Crystal	Space group	System	Theory	Remark	Magnetic moment [μB/atom]	experiment
CoNi2Cu5	C2/m	-	r2SCAN meta-GGA	-	0.3	-
rosiaite-type nickel antimonate	-	-	optB88-vdW	-	0.2	-
CrPd3Rh5	Imm2	-	r2SCAN meta-GGA	doubtful	0.1	-
VTiNbS6	R3	-	optB88-vdW	-	0.1	-
CuCrO2	P63/mmc	spins parallel	r2SCAN meta-GGA	-	0.8	-
PtPd3Ni4	I4/mmm	-	PBEsol+SOC	-	0.5	-
CrFe5Al2	I4/mmm	-	DFT (PBEsol)	-	0.5	-
RuNi12Ga3	P4/mmm	-	DFT (PBEsol)	-	0.0	-
C14H8Fe2N6O4S4	P-1	-	LDA+U	-	0.1	-
SrYMg4Co2	Amm2	on the lattice of SrYMg4Pt2	HSE06 hybrid DFT	-	0.4	-
InMnGaCl6	P312	spins alternating (10-11) planes	vdW-DF-C09	-	0.0	-
CsCl-type TiAu	-	at 2.5 GPa	DFT-LDA	doubtful	0.0	-
Ca2FeBiO6	C2/m	-	DFT-LDA	not the ground state	0.3	-
MoCo4Ga3	I4/mmm	-	WC	-	0.4	-
barium chromate(V)	R-3m	+0.75% biaxial strain in the (10-10) plane	MS-PBEl	-	0.2	-
Mn5FePt2Ni8	P-1	-3% biaxial strain in the (001) plane, other dimensions held	HSEsol	-	1.8	-
Mg6MnO8	Fm-3m	+1% uniaxial strain along [001]	r2SCAN meta-GGA	-	0.2	-
T-gadolinium tantalate	-	-	DFT (PBEsol)	-	1.2	GdTaO4 (C2/c): saturation moment per atom 1.147 μB (powder, saturating magnetisation at 2 K and 9 T)
Mn6CoPtNi4	Amm2	-	DFT (PBEsol)	-	2.2	-
L12 CoPt3	-	-	DFT (PBEsol)	-	0.7	saturation moment per atom 0.7 μB
Mg3MnO4	Cmmm	-	HISS	not the ground state	0.6	-
Np2Rh2Sn	P4/mbm	+3% uniaxial strain along [001]	PBEsol+SOC	-	1.1	-
BaMn2F6	P-31m	-	PBEsol+U	-	1.1	-
WMn2InB4	Pmmm	-	HSE06 hybrid DFT	-	0.6	-
UPt2Sn	P63/mmc	+0.8% biaxial strain in the (0001) plane	DFT-LDA	-	0.3	-
CrNiF6	R-3	-1% biaxial strain in the (0001) plane	LDA+U	-	0.0	-
AmOI	-	2D form	r2SCAN meta-GGA	-	2.0	-
Cs2CaMn2Te4	C2/m	+2.4% biaxial strain in the (010) plane	HSE06 hybrid DFT	-	0.0	-
osmium hexafluoride	R-3	-	PBEsol+SOC	-	0.3	-
Sr3HfTiMnO9	P3m1	on the lattice of Ba3HfTiMnO9	HSE06 hybrid DFT	-	0.2	-
Rh3Co4Ti	Pmm2	-	r2SCAN meta-GGA	doubtful	0.9	-
Gd2S2Te	I4/mmm	-	DFT (PBEsol)	-	2.8	-